First-principles data

Calculations on Pb5Ir3O14 (lead iridium oxide) [R-3m] with DFT-r2SCAN yield a modulus of rigidity of 76 GPa and a Young modulus of 192 GPa.
Calculations on CrSn2O4(PO4)2 [P21/c] with r2SCAN+rVV10 yield a crystal density of 4.04 g cm⁻³, a decomposition energy ΔE_d (compound minus competing phases) of -1 meV per atom and an atomization energy per atom of 5.14 eV atom⁻¹.
With DFT-r2SCAN, we obtain for CsCu6O8 [Pmmm] a formation energy from the elements of -0.8 eV atom⁻¹.
With DFT-r2SCAN, we obtain for Ni20Zn2GaB6 [Fm-3m] a crystal density of 8.51 g cm⁻³, a decomposition energy ΔE_d (compound minus competing phases) of 4 meV per atom, an atomization energy per atom of 4.97 eV atom⁻¹ and a density of states at the Fermi level of 0.29 per eV per atom.
With DFT-r2SCAN, we obtain for the (010) surface of CoSc5Se5 (cobalt scandium selenide) [C2/m] an E_ad (intact NH3, r2SCAN) of -1.06 eV.
With r2SCAN+rVV10, we obtain for YFe2 intermetallic [P-3m1] a crystal density of 6.08 g cm⁻³, a decomposition energy ΔE_d (compound minus competing phases) of 276 meV per atom, an atomization energy per atom of 4.47 eV atom⁻¹ and a density of states at the Fermi level of 0.73 per eV per atom.
Calculations on Cs2SbOF5 [Cm] with an optimally tuned hybrid with spin-orbit coupling yield a calculated energy gap of 6.9 eV.
Calculations on Y8AgIn7O24 (yttrium silver indium oxide) [P-1] with r2SCANh yield a bandgap calculated with spin–orbit coupling (SOC) of 1.60 eV, a crystal density of 6.46 g cm⁻³ and a decomposition energy ΔE_d (compound minus competing phases) of 66 meV per atom.
With GW (G0W0 from r2SCAN), we obtain for wurtzite MgS a calculated energy gap of 5.6 eV.
Calculations on ScTaN (scandium tantalum nitride) [P4/nmm] with DFT-r2SCAN yield a crystal density of 9.57 g cm⁻³, a decomposition energy ΔE_d (compound minus competing phases) of 87 meV per atom, an atomization energy per atom of 6.94 eV atom⁻¹ and a density of states at the Fermi level of 0.54 per eV per atom.
Calculations on Mg4Mo6O15 (magnesium molybdenum oxide) [Fmm2] with r2SCAN, an upper bound yield an energy gain from the polar distortion of 131.7 meV per atom and an energy barrier for polarization reversal of 131.7 meV per atom.
With DFT-r2SCAN, we obtain for Si39BC39As [P1] a crystal density of 3.28 g cm⁻³, a decomposition energy ΔE_d (compound minus competing phases) of 37 meV per atom and an atomization energy per atom of 6.36 eV atom⁻¹.
With r2SCAN+rVV10, we obtain for the (311) surface of thiospinel CuIr2S4 [Fd-3m] a surface formation energy of 1.2 J/m².
Calculations on CuZn5S5Br [Pmc21] with r2SCAN+rVV10 yield a crystal density of 4.38 g cm⁻³, a decomposition energy ΔE_d (compound minus competing phases) of 34 meV per atom and an atomization energy per atom of 3.29 eV atom⁻¹.
Calculations on emplectite BiCuS2 with the study of doping limits (r2SCAN, against HSE06's band edges) yield a p-type pinning level E_pin − E_VBM of -0.02 eV and an E_CBM − E_pin for n-type doping of 0.29 eV.
With DFT-r2SCAN, we obtain for corundum-type Mg4Nb2O9 a cell volume per atom of 11 Å^3/atom. Experimentally, it has a volume of 10.79 Å³/atom (diffraction).
With DFT-r2SCAN, we obtain for AcAsS [P4mm] a net magnetic moment μ of 0.0 μ_B/atom.
Calculations on the (102) surface of CaCuSF [P4/nmm] with DFT-r2SCAN yield a surface formation energy of 0.6 J/m².
Calculations on TiMoC2 (titanium molybdenum carbide) [P63/mmc] with DFT-r2SCAN yield a K_0 of 314 GPa.
Calculations on YRuSi2 (yttrium ruthenium silicide) [Cmcm] with DFT-r2SCAN yield a K_0 of 134 GPa.
With DFT-r2SCAN, we obtain for NaSr4YAlCm(BO3)6 [P1] a cell volume per atom of 12 Å^3/atom.
Calculations on Ag2CdSiSe3S [Cm] with HSEsol yield a net magnetic moment μ of 0.0 μ_B/atom.
With r2SCAN+U+rVV10, we obtain for tetragonal CuO [I4/mmm] a cell volume per atom of 10 Å^3/atom. In the lab, CuO (C2/c) shows a volume of 10.13 Å³/atom (diffraction).
With DFT-r2SCAN, we obtain for Sc17Co15 intermetallic [Fm-3m] a calculated energy gap of 0.0 eV.